Simulation summary

According to PET-OMat-S (machine-learned potential), CsYO2 (P63/mmc) has an orientation-averaged phonon thermal conductivity at 300 K of 4.703 W m-1 K-1, a 300 K lattice thermal conductivity (LTC) transverse to the c axis of 5.510 W m-1 K-1, a κL along the c axis at 300 K of 3.091 W m-1 K-1 and an average κL at 300 K (isotopically pure) of 4.704 W m-1 K-1.
According to LDA, Zn4PbSSe4 (I-4m2, no. 119) has a directional harmonic mean hole mass ⟨1/mh*⟩⁻¹ of 0.779 m_e.
At the LDA level, VTa2C2 (R-3m, no. 166) shows a formation energy per atom of -0.58 eV atom⁻¹.
According to MACE-MPA-0 (machine-learned potential), NiRh2MgC (P4/mmm, no. 123) ((110) biaxial strain, ε = -2.4%) has an energy relative to the unstrained structure of 12.50 meV/atom and an average of the two in-plane principal stresses (tension taken as positive) of -6.785 GPa.
At the PBEsol level, SnSi7 (Pm, no. 6) shows a ρ of 3.041 g cm⁻³, a nearest-neighbor distance averaged over all atoms of 2.373 Å, a lattice parameter a of 6.478 Å, a unit-cell parameter b of 3.910 Å, a lattice parameter c of 6.798 Å and a β (conventional cell) of 90.01 °.
According to r2SCAN, ZnCuAgGeTe4 (I-4, no. 82) ((001) biaxial strain, ε = +0.75%) has an average DOS within approximately ±0.2 eV of the Fermi level of 0.071 states/eV per atom, an energy relative to the unstrained structure of 0.562 meV/atom and an average of the two in-plane principal stresses (tension taken as positive) of 0.411 GPa.
According to r2SCAN, CaAl2Si2-type Cd2BaAs2 (P-3m1, no. 164) has a computed minimum direct band gap of 0.710 eV. In the lab, it shows a band gap of 0.4 eV (CaAl2Si2-type trigonal, ceramic, four-probe electrical resistivity versus temperature).
According to SCAN, Li2GeSiS4 (Fmm2, no. 42) has a formation energy per atom of -0.96 eV atom⁻¹.
At the PBEsol level, TlCu2BSe4 (I-4, no. 82) shows a Hill shear modulus of 27.65 GPa, a modulus of elasticity (Hill average) of 73.60 GPa, a maximum zone-centre vibrational frequency of the computational cell of 517.5 1/cm, a mixing enthalpy with respect to I-42d CuBSe2 and I-42d CuTlSe2 of 36.45 meV/atom, a VRH Poisson's ratio of 0.331 and a polycrystalline P-wave velocity of 4.059 km s⁻¹.
According to PET-MAD-S 1.6 (machine-learned potential), ZnMg5S2Te4 (P3m1, no. 156) ((0001) biaxial strain, ε = -1.2%) (remark: without LO-TO splitting) has a highest optical phonon frequency at Γ of 374 1/cm.
According to rev-vdW-DF2, Sn2Hf2Se5S3 (Cm, no. 8) (remark: doubtful) has a directional harmonic mean hole mass ⟨1/mh*⟩⁻¹ of 0.850 m_e.
At the rigid-ion Morse (force field) level, high-temperature hexagonal Al2BaO4 (uniaxially strained by +1.5% along [1-100], zero transverse strain) shows a lowest optical phonon frequency at Γ (imaginary shown as negative) of 54.23 1/cm.
According to rSCAN, SnCa6O8 (Fm-3m, no. 225) has a computed minimum direct band gap of 3.851 eV.
According to HSEsol, AuNi4 (R-3m, no. 166) (at 8 GPa) (remark: doubtful: the cell isn't fully relaxed) has a cell volume per atom of 11.9 Å3/atom.
At the HSE06 level, IrO2 (P42/mnm) shows an average DOS within approximately ±0.2 eV of the Fermi level of 0.384 states/eV per atom.
At the HSE06 level, Al2Mo3Nb3 (R32, no. 155) shows a formation energy per atom of -0.26 eV atom⁻¹.
According to r2SCAN, HfGe (Cmcm, no. 63) has an electron-phonon coupling strength λ of 0.323 and an electronic mean free path at T = 300 K of 8.559 nm.
At the LDA level, Au2VTi5 (P-4m2, no. 115) shows a cell volume per atom of 15.2 Å3/atom.
According to LDA, MnCd2I5Cl (Cm, no. 8) (ε_[100] = +3%, uniaxial) has a net spin moment of 0.56 Bohr magnetons per atom.
According to r2SCAN, WAg (P4/nmm) has an ab-plane electron-phonon resistivity at 300 K of 14.47 uOhm cm, a phonon-limited resistivity along the c axis at 300 K of 25.23 uOhm cm, an electron-phonon coupling strength λ of 0.270 and an electronic mean free path at T = 300 K of 9.788 nm.
According to PBEsol, GaAl3SrBaO8 (P3, no. 143) has a K0 of 102 GPa.
According to WC, ZnPdCuMg (F-43m, no. 216) has a cell volume per atom of 14.1 Å3/atom.
According to PBEsol, ZnNa2KH5 (Immm, no. 71) has a formation energy per atom of -0.14 eV atom⁻¹.
According to PBEsol, Hf2Si (I4/mcm, no. 140) has a cell volume per atom of 18.2 Å3/atom.
At the rev-vdW-DF2 level, MgCa4Te5 (R-3m, no. 166) (remark: doubtful: it includes the strain energy of another functional's geometry) shows a formation energy per atom of -1.53 eV atom⁻¹.
At the r2SCAN level, NbLiO2 (P63/mmc, no. 194) (uniaxially strained by +3% along [11-20], zero transverse strain) shows an energy relative to the unstrained structure of 10.94 meV/atom and a uniaxial tensile stress (negative in compression) of 12.42 GPa.
At the PET-OMAD-S (machine-learned potential) level, Cd5STeSe3 (P1, no. 1) shows a formation energy per atom of -0.53 eV atom⁻¹.
At the PBEsol level, GaInCu2Te4 (I-42m, no. 121) ((001) biaxial strain, ε = +0.5%) shows a lowest optical phonon frequency at Γ (imaginary shown as negative) of 48.34 1/cm.
According to LDA, CuRhMo2 (P4/mmm, no. 123) (remark: doubtful: it includes the strain energy of another functional's geometry) has a formation energy per atom of 0.07 eV atom⁻¹.
At the LDA level, PdKNaC2 (P3m1, no. 156) (remark: doubtful) shows a static relative permittivity of 12.0.
According to AM05, Cu4AuZr (F-43m, no. 216) has a cell volume per atom of 13.6 Å3/atom.
According to r2SCAN, monoclinic WO3 (P21/c, no. 14) (ε_[010] = +1%, uniaxial) (remark: doubtful: the cell isn't fully relaxed) has an energy relative to the unstrained structure of -1.059 meV/atom and a uniaxial tensile stress (negative in compression) of -0.556 GPa.